Task: estimate the the learned potential PET-MAD, at its own relaxed structure and not DFT's result for trimagnesium diphosphide (Mg3P2) (No. 167).
Answer: equilibrium volume predicted by a machine-learned interatomic potential 20.84 A^3/atom, ML-potential energy of formation for structures optimised with the same potential -0.731 eV per atom and energy relative to competing phases from a machine-learning potential at its own optimized geometries 92 meV per atom
Experiment gives Mg3P2 (Ia-3) a formation enthalpy of -0.9631 eV/atom (298 K, relative to white phosphorus). Experiment gives Mg3P2 (Pn-3m) a volume of 20.75 Å³/atom (diffraction).

Task: estimate the the learned potential PET-OMATPES, at its own relaxed structure and not DFT's result for CeNb2Sb4 (No. 63).
Answer: equilibrium volume predicted by a machine-learned interatomic potential 25.16 A^3/atom, ML-potential energy of formation for structures optimised with the same potential -0.474 eV per atom and energy relative to competing phases from a machine-learning potential at its own optimized geometries 171 meV per atom

Task: estimate the the learned potential PET-MAD, at its own relaxed structure and not DFT's result for calcium metagermanate perovskite (No. 62).
Answer: equilibrium volume predicted by a machine-learned interatomic potential 10.38 A^3/atom, ML-potential energy of formation for structures optimised with the same potential -2.475 eV per atom and energy relative to competing phases from a machine-learning potential at its own optimized geometries 65 meV per atom
As measured, CaGeO3 (Pnma) has a volume of 10.32 Å³/atom (diffraction). As measured, CaGeO3 (P-1) has a formation enthalpy of -1280 kJ/mol, or -2.66 eV/atom (298 K, thermochemical tables).

Q: What does the learned potential PET-OMATPES, at its own relaxed structure and not DFT's give for HfNi2N (No. 2)?
A: The equilibrium volume predicted by a machine-learned interatomic potential is 11.33 A^3/atom, the ML-potential energy of formation for structures optimised with the same potential is -0.907 eV per atom and the energy relative to competing phases from a machine-learning potential at its own optimized geometries is 80 meV per atom.

Task: estimate the the learned potential PET-MAD, at its own relaxed structure and not DFT's result for YRhGaSb3 (No. 63).
Answer: equilibrium volume predicted by a machine-learned interatomic potential 23.09 A^3/atom, ML-potential energy of formation for structures optimised with the same potential -0.504 eV per atom and energy relative to competing phases from a machine-learning potential at its own optimized geometries 272 meV per atom

Task: estimate the the learned potential PET-MAD, at its own relaxed structure and not DFT's result for InAlO3 (P63/mmc).
Answer: equilibrium volume predicted by a machine-learned interatomic potential 10.87 A^3/atom, ML-potential energy of formation for structures optimised with the same potential -2.553 eV per atom and energy relative to competing phases from a machine-learning potential at its own optimized geometries 27 meV per atom

Q: What does the learned potential PET-OMATPES, at its own relaxed structure and not DFT's give for CaNiN2 (P1)?
A: The equilibrium volume predicted by a machine-learned interatomic potential is 16.60 A^3/atom, the ML-potential energy of formation for structures optimised with the same potential is -0.415 eV per atom and the energy relative to competing phases from a machine-learning potential at its own optimized geometries is 140 meV per atom.

Q: What does the learned potential PET-MAD, at its own relaxed structure and not DFT's give for BaSnN2 (P4/nmm)?
A: The equilibrium volume predicted by a machine-learned interatomic potential is 17.74 A^3/atom, the ML-potential energy of formation for structures optimised with the same potential is -0.402 eV per atom and the energy relative to competing phases from a machine-learning potential at its own optimized geometries is 123 meV per atom.

Q: What does the learned potential PET-MAD, at its own relaxed structure and not DFT's give for Ba2LuO5 (P1)?
A: The equilibrium volume predicted by a machine-learned interatomic potential is 17.02 A^3/atom, the ML-potential energy of formation for structures optimised with the same potential is -2.644 eV per atom and the energy relative to competing phases from a machine-learning potential at its own optimized geometries is 116 meV per atom.

Q: What does the learned potential PET-MAD, at its own relaxed structure and not DFT's give for beta″-Mg5Si6?
A: The equilibrium volume predicted by a machine-learned interatomic potential is 17.92 A^3/atom, the ML-potential energy of formation for structures optimised with the same potential is 0.066 eV per atom and the energy relative to competing phases from a machine-learning potential at its own optimized geometries is 207 meV per atom.

Task: estimate the the learned potential PET-MAD, at its own relaxed structure and not DFT's result for Mg9N2Te6 (I-43m).
Answer: equilibrium volume predicted by a machine-learned interatomic potential 25.10 A^3/atom, ML-potential energy of formation for structures optimised with the same potential -0.788 eV per atom and energy relative to competing phases from a machine-learning potential at its own optimized geometries 248 meV per atom

Task: estimate the the learned potential PET-MAD, at its own relaxed structure and not DFT's result for Pd3Si (I4/mcm).
Answer: equilibrium volume predicted by a machine-learned interatomic potential 14.30 A^3/atom, ML-potential energy of formation for structures optimised with the same potential -0.528 eV per atom and energy relative to competing phases from a machine-learning potential at its own optimized geometries 81 meV per atom
Measurements on Pd3Si (Pnma) find a formation enthalpy of -252.3 kJ/mol, or -0.65373 eV/atom.